Computed values

crystal  symmetry  method  result
In15 O48 Pb2 Y15  P1  r²SCANh  V/N 13.0 Å^3/atom
Ca1 O6 Te1 Zr1  P312  a hybrid's calculation of manganese's light (HSE06 ΔSCF on r²SCAN+U's structure, scaled to measurement)  emission energy E_em of Mn²⁺ 2.48 eV